MACE-MPA-0 (machine-learned potential) gives Cd7SnS4Se4 (No. 65) an average volume per atom of 22.7 Å^3/atom.

HSE06@PBE gives Cs2Sn2Cl3Br3 (No. 115) (+2.4% strain applied along the [100] axis) a calculated band gap of 1.39 eV. In the lab, unstrained CsSnCl1.5Br1.5 (alloy, Pm-3m) shows a band gap of 2.26 eV (diffuse reflectance).